Simulation summary

Task: estimate the PBEsol+SOC result for NbIrAgPt in Pmmm, orthorhombic.
Answer: N(E) within ~0.2 eV of EF 1.075 states/eV per atom and average band velocity magnitude at EF 2.719 10⁵ m/s

Task: estimate the HSE06 result for RbKAgTiOF5 in Imm2, orthorhombic.
Answer: average volume per atom 16.6 Å3/atom

Q: What does HSE06 give for MgHgS2 in P3m1, trigonal (+1.5% axial strain in the [1-100] direction)?
A: The average volume per atom is 24.4 Å3/atom.

Q: What does PET-OMat-S (machine-learned potential) give for GaAl4N2As3 in I-4m2, tetragonal?
A: The isotropic shear modulus μ (Hill approximation) is 52.40 GPa, the Young's modulus (Voigt–Reuss–Hill average) is 132.6 GPa, the stiffness matrix element C11 is 171.4 GPa, the stiffness matrix element C12 is 46.31 GPa, the stiffness matrix element C13 is 75.07 GPa and the stiffness matrix element C33 is 117.5 GPa.

Task: estimate the r2SCAN+D3(BJ) result for C6H4ClNO2 in P1, triclinic (external pressure of 2 GPa).
Answer: lattice parameter a 3.463 Å, b 6.657 Å, lattice constant c 6.779 Å, volumetric mass density 1.915 g/cm^3, mean nearest-neighbor separation 1.205 Å and minimum first-shell distance around N 1.327 Å
In the lab, C6H4ClNO2 (P1) shows a = 3.678, b = 6.937, c = 7.037 Å (single crystal, 90 K, single-crystal X-ray diffraction, on the paper's own axes).

Q: What does r2SCAN give for W3Ru in Pm-3n, cubic (remark: without LO-TO splitting)?
A: The highest phonon wavenumber at q = 0 (without LO–TO splitting) is 251 cm-1.

Task: estimate the BEEF-vdW result for MgLa4Cu in P4/mmm.
Answer: average volume per atom 31.3 Å3/atom

Task: estimate the MACE-MPA-0 (machine-learned potential) result for Si3C2Ge in Imm2, orthorhombic.
Answer: lowest zone-center optical phonon frequency (negative if imaginary) 151.1 cm-1

Q: What does PBEsol give for Sn2Si3C3 in Pm, monoclinic?
A: The lowest zone-center optical phonon frequency (negative if imaginary) is 76.29 cm-1.

Task: estimate the r2SCAN result for Pt5GaP in P4/mmm, tetragonal ([110] axis strained by -4.5%, remaining dimensions unchanged).
Answer: computed VBM–CBM gap 0.00 eV

Task: estimate the PBEsol result for Li2CdGeSe2S2 in P1, triclinic.
Answer: formation enthalpy -0.80 eV per atom

Task: estimate the HISS result for Nb2Mn in I4/mcm.
Answer: average volume per atom 17.5 Å3/atom